monoclinic C12H12CuN4O4 [C2/c] was studied in r2SCAN+rVV10, where its single-crystal elastic constant C46 equals -5.9 GPa.
Within r2SCAN, Mo12Al3Si [Pmmm] is found to have a single-crystal elastic constant C11 of 465 GPa, a single-crystal elastic constant C12 of 130 GPa, a single-crystal elastic constant C13 of 132 GPa, a single-crystal elastic constant C22 of 465 GPa, a single-crystal elastic constant C23 of 131 GPa and a single-crystal elastic constant C33 of 465 GPa.
Within r2SCAN+U, MgTaMoO6 [P42nm] is found to have a single-crystal elastic constant C11 of 270 GPa, a single-crystal elastic constant C12 of 166 GPa, a single-crystal elastic constant C13 of 134 GPa, a single-crystal elastic constant C33 of 346 GPa, a single-crystal elastic constant C44 of 94.6 GPa and a single-crystal elastic constant C66 of 191 GPa.
ScCu2 [I4/mmm] was studied in r2SCAN, where its single-crystal elastic constant C11 equals 142 GPa, its single-crystal elastic constant C12 equals 101 GPa, its single-crystal elastic constant C13 equals 86.7 GPa, its single-crystal elastic constant C33 equals 180 GPa, its single-crystal elastic constant C44 equals 50.9 GPa and its single-crystal elastic constant C66 equals 98.6 GPa.
Within r2SCAN+U+rVV10, CsFeCl4 [Pnma] is found to have a single-crystal elastic constant C11 of 19.5 GPa, a single-crystal elastic constant C12 of 11.4 GPa, a single-crystal elastic constant C13 of 8.6 GPa, a single-crystal elastic constant C22 of 22.3 GPa, a single-crystal elastic constant C23 of 7.0 GPa and a single-crystal elastic constant C33 of 18.7 GPa.
Within r2SCAN+U, Y2CoF8 [C2/m] is found to have a single-crystal elastic constant C11 of 202 GPa, a single-crystal elastic constant C12 of 29.7 GPa, a single-crystal elastic constant C13 of 77.2 GPa, a single-crystal elastic constant C22 of 204 GPa, a single-crystal elastic constant C23 of 56.2 GPa and a single-crystal elastic constant C33 of 100 GPa.
trigonal AlGeP [P3m1] was studied in r2SCAN, where its single-crystal elastic constant C11 equals 163 GPa, its single-crystal elastic constant C12 equals 48.4 GPa, its single-crystal elastic constant C13 equals 37.6 GPa, its single-crystal elastic constant C33 equals 173 GPa, its single-crystal elastic constant C44 equals 45.9 GPa and its single-crystal elastic constant C14 equals -13.5 GPa.
cubic CaSiO3 perovskite [Pm-3m] was studied in r2SCAN, where its single-crystal elastic constant C11 equals 391 GPa, its single-crystal elastic constant C12 equals 170 GPa and its single-crystal elastic constant C44 equals 229 GPa.
orthorhombic ZnFeO(AsO4) [P212121] was studied in r2SCAN+U, where its single-crystal elastic constant C44 equals 47.6 GPa, its single-crystal elastic constant C55 equals 45.4 GPa and its single-crystal elastic constant C66 equals 34.8 GPa.
CrRhTe4 [P2/m] was studied in r2SCAN+rVV10, where its single-crystal elastic constant C44 equals 19.2 GPa, its single-crystal elastic constant C55 equals 17.8 GPa, its single-crystal elastic constant C66 equals 16.3 GPa, its single-crystal elastic constant C15 equals 0.0 GPa, its single-crystal elastic constant C25 equals 8.3 GPa and its single-crystal elastic constant C35 equals -10.1 GPa.
orthorhombic YPd5P2 [Immm] was studied in r2SCAN, where its single-crystal elastic constant C44 equals 1.0 GPa, its single-crystal elastic constant C55 equals 49.2 GPa and its single-crystal elastic constant C66 equals 50.1 GPa.
Ba3Rh4Sn4 [I-43m] was studied in r2SCAN, where its single-crystal elastic constant C11 equals 121 GPa, its single-crystal elastic constant C12 equals 54.2 GPa and its single-crystal elastic constant C44 equals 33.9 GPa.
Within r2SCAN, monoclinic Ca3Zn4In2 [C2/m] is found to have a single-crystal elastic constant C46 of -7.5 GPa.
monoclinic CuZn5 [Cm] was studied in r2SCAN, where its single-crystal elastic constant C11 equals 209 GPa, its single-crystal elastic constant C12 equals 73.0 GPa, its single-crystal elastic constant C13 equals 65.2 GPa, its single-crystal elastic constant C22 equals 164 GPa, its single-crystal elastic constant C23 equals 71.0 GPa and its single-crystal elastic constant C33 equals 185 GPa.
Within r2SCAN, wulfenite (PbMoO4) [I41/a] is found to have a single-crystal elastic constant C11 of 113 GPa, a single-crystal elastic constant C12 of 71.0 GPa, a single-crystal elastic constant C13 of 54.8 GPa, a single-crystal elastic constant C33 of 99.0 GPa, a single-crystal elastic constant C44 of 26.8 GPa and a single-crystal elastic constant C66 of 39.5 GPa. As measured, it has a C11 of 109.2 GPa (experiment of Coquin 1971), a C12 of 68.3 GPa (experiment of Coquin 1971), a C13 of 52 GPa (single crystal), a C33 of 92 GPa (ultrasound velocities), a C44 of 26.7 GPa (single crystal) and a C66 of 33.7 GPa (single crystal).
Within r2SCAN, monoclinic Zr2CN [C2/c] is found to have a single-crystal elastic constant C46 of -0.3 GPa.
Within r2SCAN, Co2VSi [Fm-3m] is found to have a single-crystal elastic constant C11 of 329 GPa, a single-crystal elastic constant C12 of 199 GPa and a single-crystal elastic constant C44 of 157 GPa.
tetragonal Y2AuZn3Ga4 [P-4m2] was studied in r2SCAN, where its single-crystal elastic constant C11 equals 140 GPa, its single-crystal elastic constant C12 equals 50.6 GPa, its single-crystal elastic constant C13 equals 76.4 GPa, its single-crystal elastic constant C33 equals 147 GPa, its single-crystal elastic constant C44 equals 46.3 GPa and its single-crystal elastic constant C66 equals 43.8 GPa.
monoclinic La3NiGa3 [C2/m] was studied in r2SCAN (remark: elastically unstable), where its single-crystal elastic constant C46 equals 12.6 GPa.
monoclinic HfCoZn3 [P21/m] was studied in r2SCAN, where its single-crystal elastic constant C44 equals 13.7 GPa, its single-crystal elastic constant C55 equals 51.2 GPa, its single-crystal elastic constant C66 equals 46.1 GPa, its single-crystal elastic constant C15 equals -0.7 GPa, its single-crystal elastic constant C25 equals 2.9 GPa and its single-crystal elastic constant C35 equals -11.5 GPa.
Within r2SCAN, orthorhombic Lu2AlSi2 [Immm] is found to have a single-crystal elastic constant C11 of 191 GPa, a single-crystal elastic constant C12 of 70.0 GPa, a single-crystal elastic constant C13 of 54.4 GPa, a single-crystal elastic constant C22 of 141 GPa, a single-crystal elastic constant C23 of 63.0 GPa and a single-crystal elastic constant C33 of 197 GPa.
Within r2SCAN, orthorhombic CuPdSbSe3 [P212121] is found to have a single-crystal elastic constant C44 of 14.9 GPa, a single-crystal elastic constant C55 of 24.3 GPa and a single-crystal elastic constant C66 of 24.5 GPa.
tetragonal LaCu2O4 [I41/a] was studied in r2SCAN, where its single-crystal elastic constant C11 equals 211 GPa, its single-crystal elastic constant C12 equals 105 GPa, its single-crystal elastic constant C13 equals 120 GPa, its single-crystal elastic constant C33 equals 357 GPa, its single-crystal elastic constant C44 equals 52.5 GPa and its single-crystal elastic constant C66 equals 38.7 GPa.
Within r2SCAN, tetragonal Pd5Ag4 [I4/mmm] is found to have a single-crystal elastic constant C11 of 226 GPa, a single-crystal elastic constant C12 of 80.4 GPa, a single-crystal elastic constant C13 of 126 GPa, a single-crystal elastic constant C33 of 177 GPa, a single-crystal elastic constant C44 of 68.3 GPa and a single-crystal elastic constant C66 of 24.3 GPa.
AuZnGa2 [P21/m] was studied in r2SCAN, where its single-crystal elastic constant C44 equals 23.1 GPa, its single-crystal elastic constant C55 equals 7.9 GPa, its single-crystal elastic constant C66 equals 51.4 GPa, its single-crystal elastic constant C15 equals -1.1 GPa, its single-crystal elastic constant C25 equals -0.3 GPa and its single-crystal elastic constant C35 equals 13.1 GPa.
Within r2SCAN+rVV10, C4H8ErNO8 [P21] is found to have a single-crystal elastic constant C44 of 20.6 GPa, a single-crystal elastic constant C55 of 23.9 GPa, a single-crystal elastic constant C66 of 18.1 GPa, a single-crystal elastic constant C15 of 16.9 GPa, a single-crystal elastic constant C25 of 8.9 GPa and a single-crystal elastic constant C35 of 11.7 GPa.
triclinic Ca(H2SO4)2(HSO4)2 [P-1] was studied in r2SCAN+rVV10, where its single-crystal elastic constant C45 equals 2.8 GPa, its single-crystal elastic constant C46 equals 3.4 GPa and its single-crystal elastic constant C56 equals -4.1 GPa.
Within r2SCAN, orthorhombic ZrCu6Zn6 [Immm] is found to have a single-crystal elastic constant C44 of 33.6 GPa, a single-crystal elastic constant C55 of 47.7 GPa and a single-crystal elastic constant C66 of 35.3 GPa.
Within r2SCAN, orthorhombic YMg2Rh [Cmcm] is found to have a single-crystal elastic constant C11 of 92.7 GPa, a single-crystal elastic constant C12 of 61.1 GPa, a single-crystal elastic constant C13 of 60.5 GPa, a single-crystal elastic constant C22 of 106 GPa, a single-crystal elastic constant C23 of 43.2 GPa and a single-crystal elastic constant C33 of 88.7 GPa.
Ca3Ag4Ga2 [C2/m] was studied in r2SCAN, where its single-crystal elastic constant C11 equals 83.8 GPa, its single-crystal elastic constant C12 equals 39.6 GPa, its single-crystal elastic constant C13 equals 37.5 GPa, its single-crystal elastic constant C22 equals 112 GPa, its single-crystal elastic constant C23 equals 37.0 GPa and its single-crystal elastic constant C33 equals 78.4 GPa.
Within r2SCAN, perovskite LaScO3 is found to have a single-crystal elastic constant C44 of 89.9 GPa, a single-crystal elastic constant C55 of 84.3 GPa and a single-crystal elastic constant C66 of 99.8 GPa.
monoclinic Ta2NiS6 [C2/m] was studied in r2SCAN+rVV10, where its single-crystal elastic constant C44 equals 25.5 GPa, its single-crystal elastic constant C55 equals 16.6 GPa, its single-crystal elastic constant C66 equals 10.2 GPa, its single-crystal elastic constant C15 equals 5.3 GPa, its single-crystal elastic constant C25 equals 2.4 GPa and its single-crystal elastic constant C35 equals 17.3 GPa.